Within r2SCAN, an interstitial H atom (H_i) in ThIr2B2C (space group I4/mmm) is found to have an interstitial hydrogen binding energy of -0.88 eV, a ΔV on adding one H atom of 2.5 Å^3 and a change in total magnetic moment of the cell on adding one H atom of 0.00 Bohr magnetons.
Within r2SCAN, Y2CoGa (space group Fm-3m) (remark: the magnetic order is undecided) is found to have a max. atomic moment of 1.78 Bohr magnetons, a saturation magnetisation μ_0M_s of 0.18 T, an absolute spin polarisation at the Fermi level of 10 % and an E(lowest non-FM order) − E(FM) of 1.5 meV per magnetic atom.
Cs2GaF5 (space group I4mm) was studied in r2SCAN, where its magnetic moment equals 0.00 μB per atom.
Within r2SCAN, a (100)-oriented Dy2S3 surface (space group Pnma) is found to have a surface energy γ of 0.49 J/m².
three-coordinated O vacancy next to Ta and Sr dopants in HfO2 (Δμ(O) = −1 eV) was studied in VASP (PBEsol, Makov-Payne), where its thermal ionization energy of the first trapped electron equals 1.15 eV, its optical ionization energy of the first trapped electron equals 2.28 eV, its effective electron correlation energy U equals 0.300 eV and its binding energy equals 1.96 eV.
CsSb4O6I (space group P6/mmm) was studied in HSE06+D3, where its calculated smallest direct band-gap energy Eg,dir equals 3.51 eV and its density equals 5.15 g cm⁻³.
Within G0W0@r²SCAN, Ca2SnSe3 (space group Imm2) (start: r²SCAN) is found to have a smallest direct quasiparticle gap from G0W0 on top of r2SCAN of 2.08 eV and a ΔEg (direct minus fundamental, G0W0 from r²SCAN) of 0.04 eV.
SrZnO2 (space group Pnma) was studied in r2SCAN, where its volume equals 13.8 Å³/atom. As measured, SrZnO2 (Pnma) has a volume of 13.90 Å³/atom (diffraction).
Al10Ga26N36 doped with barium was studied in VASP (PBE), where its level position in the gap, Et − E_VBM equals 0.9783 eV, its log₁₀ of the hole capture coefficient Cp equals -13.6 cm³/s, its T_peak (DLTS) equals 679 K and its radiative capture coefficient for electrons equals 0.572 10⁻¹³ cm³/s.
tetra-auricupride (CuAu) was studied in PBE, where its magnetic moment equals 0.00 μB per atom.
RbY(SeO3)Cl2 (space group P-1) was studied in r2SCAN, where its position of the hole polaron level relative to the valence band edge equals 3.25 eV and its hole self-trapping energy equals 1.28 eV.
the Br–Si5–H film strained by +1.5% at a 2D hole density of 2.4×10¹³ cm⁻² was studied in our DFT code (LDA, charged gate), where its ΔEg (Stark) equals 20 meV, its applied gate bias equals -2.57 V and its gate-stack CET equals 1.37 nm.
Within r2SCAN, a (001)-oriented TaVO2(PO4)2 surface (space group P4/n) is found to have a surface energy γ of 0.19 J/m².
Within r²SCAN+rVV10, RaIr2Ge2 (space group I4/mmm) is found to have an E_form of -0.61 eV atom⁻¹.
a (0001)-oriented Lu5Rh3 surface (space group P63/mcm) was studied in PBE, where its surface energy γ equals 1.01 J/m².
Within r2SCAN, Na3PtAu11Pb3 (space group P3m1) is found to have a volume of 20.6 Å³/atom.
Within our DFT code (r²SCAN), TaC on 2.4 nm HfO2 and 0.4 nm SiO2, oxygen plane with 2 C and 1 N is found to have a VGS(th) of 0.317 V, a channel charge density of 6.80 10¹²/cm² and an EWF of 4.52 eV.
Hf6Hg4C5 (space group R-3m) was studied in r2SCAN, where its E_form equals -0.77 eV atom⁻¹.
Cu4Zn2Sc2S7 (space group P3m1) was studied in r2SCAN, where its volume equals 17.7 Å³/atom.
ferroelastic Pb3(PO4)2 was studied in r2SCAN, where its electron effective mass for density of states calculations equals 1.63 mₑ, its electron effective mass in the lightest direction equals 0.53 mₑ, its heaviest principal electron mass equals 2.08 mₑ, its vertical energy gap from the conduction band edge to the next band up equals 1.01 eV, its DOS effective mass md* for holes equals 7.01 mₑ and its effective hole mass mh* along the direction of smallest mass equals 1.68 mₑ.
Within r2SCAN, FeB-type YNi is found to have a magnetic moment of 0.00 μB per atom.
MgMoZnB2 (space group P3m1) was studied in r2SCAN, where its volume equals 12.2 Å³/atom.
Within r2SCAN, NbPtSi (space group Pnma) is found to have a magnetic moment of 0.00 μB per atom.
rock-salt ThN (space group Fm-3m) was studied in PBE, where its density equals 11.80 g cm⁻³, its energy relative to the most stable decomposition products equals -156 meV atom⁻¹, its E_coh equals 7.33 eV atom⁻¹ and its total DOS at the Fermi energy equals 0.54 per eV per atom. Measurements on it find a density of 11.9 g/cm³ and a cohesive energy of 7.39 eV per atom (heats of formation).